Simulation summary

r2SCANh run on BaFeSi4O10 in P4/ncc finished: spin moment of Fe = 3.46 μB
B3LYP run on tetragonal WSi2 finished: volume = 13.8 Å³ per atom [experiment: volume 13.48 Å³/atom (diffraction)]
vdW-DF2 run on dioptase (CuSiO3·H2O) finished: formation energy = -1.63 eV per atom [experiment: formation enthalpy -324.8 kcal/mol for CuSiO3(H2O) (dioptase)]
SCAN run on wolframite TaInO4 finished: isotropic shear modulus = 75.6 GPa, isotropic Young's modulus = 199 GPa, isotropic Poisson's ratio = 0.318, elastic constant C11 = 275 GPa, elastic constant C12 = 155 GPa, elastic constant C13 = 152 GPa